Computed values

crystal & symmetry & case & method & calculated band gap E$_{g}$ [eV] & experiment \\
\hline
Na$_{2}$MgIBr$_{3}$ & Immm & P = 1.5 GPa & HSE06 & 4.23 & - \\
Ca$_{2}$HgO$_{3}$ & Immm & - & M08-SO & 4.04 & - \\
PbTiO3 & Amm2 & - & PBEsol & 1.90 & - \\
Na$_{2}$O & P6$_{3}$/mmc & - & CAM-B3LYP & 4.29 & - \\
Sr$_{2}$V$_{2}$O$_{7}$ & Cmcm & at the lattice parameters of Sr$_{2}$Ta$_{2}$O$_{7}$ & HSE06 & 2.41 & unstrained Sr2V2O7 (P-1): band gap = 2.97 eV (powder, UV-visible absorption edge) \\
Li$_{2}$NiBr$_{5}$ & Cm & +1.6% equibiaxial strain in (010), other strain components zero & r²SCAN & 0.53 & - \\
ScHSSe & Cmc2$_{1}$ & - & AK13 & 1.88 & - \\
M-Nb$_{2}$O$_{5}$ & I4/mmm & - & HSE06 & 2.86 & Nb2O5 (U3O8 type): band gap = 3.3 eV \\
ordered Hf$_{0.5}$Ti$_{0.5}$WSi & Amm2 & - & PBEsol & 0.00 & - \\
Sr$_{4}$Ag$_{3}$Sn & Pmm2 & - & PBEsol & 0.00 & - \\
CdZn$_{2}$STe$_{2}$ & C222 & - & HSE12 & 0.94 & - \\
Y$_{4}$BiTe$_{3}$ & P2/c & - & PBEsol & 0.00 & - \\
post-aragonite CaCO3 & Pmmn & - & LAK & 5.06 & - \\
Na$_{2}$LiCa$_{6}$N$_{3}$Se$_{3}$ & C2/m & -1.5% (100) biaxial strain & mBEEF & 1.21 & - \\
C$_{16}$H$_{12}$N$_{8}$S$_{2}$ & P$\bar{1}$ & - & rVV10 & 1.84 & - \\
ZrPtSi & Pnma & - & HSE06 & 0.00 & - \\